Computed values

In experiments on C2CdMgO6 (R-3), the volume is 10.30 Å³/atom (diffraction). At the PET-OMat-S (machine-learned potential) level, dolomite-type C2CdMgO6 shows an average volume per atom of 10.8 Å^3/atom.